Computed values

We ran optB86b-vdW on the (100) surface plane of orthorhombic TiScN [Pnma, no. 62] (film thickness 10.6 Å) (remark: doubtful: it includes the strain energy of another functional's geometry) and found that its surface energy σ is 1.96 J m⁻².
When the (100) surface plane of tetragonal Ga2Pt2Ca [I4/mmm, no. 139] (film thickness 4.1 Å) is calculated with MS-B86bl (remark: doubtful), the electronic density of states near the Fermi level (within about 0.2 eV) is 0.589 states/eV per atom.
When the (11-20) surface plane of trigonal Cu2CeLiP2 [P-3m1, no. 164] (film thickness 5.9 Å) is calculated with PBEsol+SOC, the magnetic moment per atom is 0.11 μ_B/atom.
We ran SCAN+rVV10 on the (110) surface plane of monoclinic LaCN2F [P21/m, no. 11] (film thickness 12.6 Å) and found that its electron affinity is 2.22 eV.
We ran r²SCAN+rVV10 on rhombohedral ZrSnO3 [R-3, no. 148] and found that its a is 5.424 Å, its lattice constant c is 20.29 Å, its mass per unit volume is 4.972 g/cm3, its mean nearest-neighbor separation is 2.104 Å and its average spacing between neighboring layers is 6.762 Å.
We ran DFT (LDA) on a neutral Ir self-interstitial in monoclinic Ir2Ca3Si4 [C2/m, no. 12] (27-atom supercell, elemental reference states) (remark: doubtful: it includes the strain energy of another functional's geometry) and found that its energy of formation is 0.65 eV.
When MoBaO4 (I41/a) is measured, the optical gap is 4.43 eV (at an unstated temperature, by optical absorption, on a single crystal). We ran hybrid DFT (HSE06) on a substitutional Ir impurity at the Mo site in monoclinic MoBaO4 [C2/c, no. 15] (on 1 of 4 sublattice sites) (remark: doubtful) and found that its theoretical widest band gap in the vicinity of the Fermi level is 1.918 eV.
We ran hybrid DFT (HSE06) on a substitutional Sn impurity at the Si site in orthorhombic CdSiPAs [I212121, no. 24] (on 1 of 10 sublattice sites) and found that its theoretical widest band gap in the vicinity of the Fermi level is 1.838 eV and its theoretical E_gap (HOMO-LUMO) is 1.838 eV.
We ran hybrid DFT (HSE06) on Pd7AuIn4 [Cm] (far pair) and found that its electronic density of states near the Fermi level (within about 0.4 eV) is 0.268 states/eV per atom.
We ran DFT (PBEsol) on monoclinic MoTa3N4 [P2/m, no. 10] and found that its heat of formation is -1.00 eV atom⁻¹.
We ran hybrid DFT (HSE06) on the (001) surface plane of orthorhombic Ti2NiO5 [Cmcm, no. 63] (film thickness 14.8 Å) and found that its maximum site-projected spin moment is 1.733 μB.
When a substitutional Ru impurity at the Ir site in cubic ZnIr2Zr [Fm-3m, no. 225] (on 1 of 16 sublattice sites) is calculated with mBEEF, the electronic density of states near the Fermi level (within about 0.4 eV) is 0.186 states/eV per atom.
When monoclinic Hf3S5Se [Cm, no. 8] is calculated with r²SCAN+rVV10 (remark: doubtful), the electron band mass is 0.59 mₑ.
We ran OFR2 on Ag substituting for Pt (next to 12 Pt) in MgPt7 [Fm-3m] (1 in 28) (remark: doubtful: it includes the strain energy of another functional's geometry) and found that its substitution energy E_sub is 0.52 eV.
When the (100) surface of Hg5Se2Te3 [I-4m2] (6.8 Å film) is calculated with PBEsol+D3(BJ), the electron affinity is 4.11 eV.
When the (110) surface plane of tetragonal Pb5Se4Te [I4/mmm, no. 139] (film thickness 12.4 Å) is calculated with hybrid DFT (HSE06), the IP is 4.62 eV.
We ran DFT (PBEsol) on the (010) surface plane of orthorhombic Rh2Sc7Se2 [Imm2, no. 44] (film thickness 14.0 Å) and found that its surface energy σ is 1.90 J m⁻².
When a neutral Zr-on-Ba antisite (site 2 of 2) in Ba3ZrTi2O9 [P-3m1] (30-atom cell, from the pure elements) is calculated with DFT (r2SCAN) (remark: doubtful: the cell's symmetry or starting geometry may have kept it from a lower structure), the energy of formation is 4.51 eV.
When orthorhombic Pt2HfMgSbAs [Fdd2, no. 43] is calculated with optB88-vdW (remark: doubtful: it includes the strain energy of another functional's geometry), the MgHfPt2Sb2–MgHfPt2As2 mixing energy (I-42d endmembers as reference) is 14.30 meV per atom.
When the (110) surface of orthorhombic NiGe [Pnma] (4.3 Å film) is calculated with BEEF-vdW, the work function is 4.95 eV.
When a neutral Ca vacancy (8-fold site) in CaGe2 [P-3m1] (36-atom cell) is calculated with DFT (r2SCAN), the mean outward NN displacement Δr around the defect is -0.022 Å and the largest displacement of a host atom is 0.096 Å.
When a substitutional Pt impurity at the Ti site in tausonite (TiSrO3) (on 1 of 8 sublattice sites) is calculated with DFT (r2SCAN), the substitution energy E_sub is 8.67 eV.
When the (10-10) surface of Sc2Zr3N4 [P-3m1] (8.3 Å film) is calculated with hybrid DFT (HSE06), the work function is 3.53 eV.
When a neutral vacancy on the Se sublattice (site 1 of 3) in monoclinic ZnSc6Se5 [C2/m, no. 12] (36-atom supercell, elemental reference states) is calculated with DFT (LDA) (remark: doubtful: it includes the strain energy of another functional's geometry), the energy of formation is 4.53 eV.
We ran DFT (r2SCAN) on the (10-10) surface plane of rhombohedral W6Ta [R-3, no. 148] (film thickness 3.4 Å) and found that its theoretical bandgap is 0.00 eV.
We ran r²SCAN+D3(BJ)-ATM+SOC on the (110) surface plane of tetragonal Ga5Sc4Ca [P4/mmm, no. 123] (film thickness 9.5 Å) and found that its theoretical bandgap is 0.00 eV.
When wolframite-type TaGaO4 is calculated with SevenNet-0 (machine-learned potential), the heat of formation is -2.46 eV atom⁻¹.
When orthorhombic K4IBrCl2F4 [Amm2, no. 38] is calculated with DFT (r2SCAN), the cell volume per atom is 23.9 Å³ per atom.
We ran DFT (LDA) on a substitutional Bi impurity at the S site (next to 3 Ti) in a sheet of Sn2Ti2ZrS10 (on 1 of 30 sublattice sites) and found that its theoretical E_gap (HOMO-LUMO) is 0.000 eV.
When neutral Ca on the Bi site in rhombohedral BiCaBaBr [R-3m, no. 166] (32 atoms per supercell) is calculated with r²SCAN+D3(BJ)-ATM, the net spin magnetization integrated over the cell is 1 μB and the maximum site-projected spin moment is 0.235 μB.
When a neutral vacancy on the W sublattice (6-fold site) in triclinic W2Ta2S7Te [P1, no. 1] (24-atom supercell, elemental reference states) is calculated with rVV10 (remark: doubtful: it relaxed to a cell whose proportions differ from the given one's by over 8%), the energy of formation is 4.14 eV.
We ran DFT (PBEsol) on Au substituting for Ag in Ti4AgC3 [P63/mmc] (16.7% Au) and found that its electronic density of states near the Fermi level (within about 0.4 eV) is 0.457 states/eV per atom.